- Al1 Ga2 Sb3 (I$\bar{4}$m2): PBE volume 30.1 Å³ per atom
- PbSiCl6 (C2), -1.2% uniaxial strain along [100]: PBE+D3(BJ) hole mass (harmonic mean over directions) 2.391 m_e, energy relative to the unstrained cell 0.253 meV/atom, uniaxial stress, positive in tension -0.188 GPa
- Cr1 Hf1 N3 Ti1 (I4mm), +2.25% shear strain between [110] and [001]: r2SCAN density of states within about 0.2 eV of the Fermi level 0.358 states/eV per atom, spin polarisation near the Fermi level 1.96 %, largest spin moment on one atom 2.756 μB
- Ge2 Sb1 Sc1 Te5 (P3m1), +2.4% biaxial strain in the (0001) plane: rev-vdW-DF2 hole mass (harmonic mean over directions) 0.124 m_e, energy relative to the unstrained cell 7.933 meV/atom, mean in-plane stress, positive in tension 1.788 GPa
- Pt1 Rb2 S2 (Immm), -3.6% uniaxial strain along [100]: r2SCAN mean electron effective mass 0.70 electron masses
- Mo1 S5 Se1 W2 (Cm): PBE+D3(BJ) (remark: doubtful) mean electron effective mass 0.56 electron masses
- trigonal selenium, +1% biaxial strain in the (0001) plane: LDA (remark: doubtful: it relaxed to a cell whose proportions differ from the given one's by over 8%) volume 23.3 Å³ per atom [lab value: unstrained Se (P3121): volume 26.10 Å³/atom (diffraction)]
- Fe2 Mn2 N1 (Cmmm), -2.25% uniaxial strain along [001]: PBEsol (remark: doubtful) net magnetic moment 1.51 μB per atom
- hexagonal-diamond germanium, +2% uniaxial strain along [11-20]: PBE lowest optical phonon at the zone centre (negative if imaginary) 52.75 cm⁻¹
- Al2 La1 O6 Y1 (I$\bar{4}$2m), -1.6% uniaxial strain along [100]: SevenNet-0 (machine-learned potential) energy relative to the unstrained cell 2.166 meV/atom, uniaxial stress, positive in tension -4.078 GPa
- ordered Ge$_{0.75}$Si$_{0.25}$ (P$\bar{4}$m2), -3% biaxial strain in the (100) plane: rVV10 energy relative to the unstrained cell 21.25 meV/atom, mean in-plane stress, positive in tension -5.000 GPa
- Ba1 Bi1 Fe1 O6 Sr1 (F$\bar{4}$3m), at 8 GPa: SevenNet-0 (machine-learned potential) (remark: not the ground state) volume 13.5 Å³ per atom
- As2 Mg1 Ru1 (R3m): PET-OMat-S (machine-learned potential) lowest optical phonon at the zone centre (negative if imaginary) 22.61 cm⁻¹
- Bi1 Sc1 Se2 Te1 (R3m): PBE+D3(BJ) (remark: without LO-TO splitting) highest zone-center phonon frequency 248 cm⁻¹
- Ga2 O4 Pb1 (Cc), -0.75% biaxial strain in the (001) plane: GLLB-SC hole mass (harmonic mean over directions) 2.295 m_e
- indium antimonide, +1% uniaxial strain along [111]: r²SCAN+rVV10 energy relative to the unstrained cell 0.774 meV/atom, uniaxial stress, positive in tension 0.704 GPa